Computed values

PBEsol gives NbTa2C3 (I4/mmm) (remark: without LO-TO splitting) an ω$_{max}$(Γ) of 644 1/cm.
PET-OMAD-S (machine-learned potential) gives D019 AlTi$_{3}$ (at 1.5 GPa) (remark: without LO-TO splitting) an ω$_{max}$(Γ) of 323 1/cm.
PET-OMat-S (machine-learned potential) predicts that CuRuMo$_{2}$ (P4mm, No. 99) (remark: without LO-TO splitting) has an ω$_{max}$(Γ) of 218 1/cm.
r2SCAN gives MoZr2C2N (P3m1) (remark: without LO-TO splitting) an ω$_{max}$(Γ) of 609 1/cm.
When CdTe (F-43m) is measured, the highest zone-centre phonon is 141 cm⁻¹ (Raman scattering). PET-OMAD-S (machine-learned potential) predicts that zinc-blende CdTe (F$\bar{4}$3m, No. 216) (remark: without LO-TO splitting) has an ω$_{max}$(Γ) of 143 1/cm.
Experimentally, unstrained Mg2Sn (antifluorite, Fm-3m) has a highest zone-centre phonon of 221 cm⁻¹ (ceramic, 300 K, Raman spectroscopy). PBEsol predicts that antifluorite Mg2Sn (Fm-3m) (on the lattice of Mg2Pb) (remark: without LO-TO splitting) has an ω$_{max}$(Γ) of 204 1/cm.
PET-MAD-S 1.6 (machine-learned potential) gives RuWTiC (P$\bar{6}$m2, No. 187) (remark: without LO-TO splitting) an ω$_{max}$(Γ) of 667 1/cm.
PBEsol predicts that hcp Cd (P6$_{3}$/mmc, No. 194) (+1.5% shear strain between [0001] and [11-20]) (remark: without LO-TO splitting) has an ω$_{max}$(Γ) of 104 1/cm.
PET-OMat-S (machine-learned potential) predicts that ordered Ta$_{0.5}$Nb$_{0.5}$N (P$\bar{6}$m2, No. 187) (remark: without LO-TO splitting) has an ω$_{max}$(Γ) of 624 1/cm.
PBEsol predicts that antifluorite Li$_{2}$Se (Fm$\bar{3}$m, No. 225) (at 4 GPa) (remark: without LO-TO splitting) has an ω$_{max}$(Γ) of 397 1/cm.
PBEsol predicts that Be (P6$_{3}$/mmc, No. 194) (remark: without LO-TO splitting) has an ω$_{max}$(Γ) of 694 1/cm.
PET-OMAD-S (machine-learned potential) gives Al$_{2}$RhLi (Fm$\bar{3}$m, No. 225) (remark: without LO-TO splitting) an ω$_{max}$(Γ) of 446 1/cm.
r2SCAN predicts that VWHfC$_{2}$ (R3m, No. 160) (remark: without LO-TO splitting) has an ω$_{max}$(Γ) of 673 1/cm.
PBEsol predicts that antifluorite Na$_{2}$Se (-0.5% biaxial strain in the (111) plane) (remark: without LO-TO splitting) has an ω$_{max}$(Γ) of 178 1/cm.
As measured, LiIO3 (P63) has a highest zone-centre phonon of 848 cm⁻¹ (single crystal, E1 polar mode, Raman). PBEsol gives LiIO$_{3}$ (P6$_{3}$, No. 173) (remark: without LO-TO splitting) an ω$_{max}$(Γ) of 782 1/cm.
PET-MAD-S 1.6 (machine-learned potential) predicts that PbCdSe$_{2}$ (P$\bar{4}$m2, No. 115) (remark: without LO-TO splitting) has an ω$_{max}$(Γ) of 156 1/cm.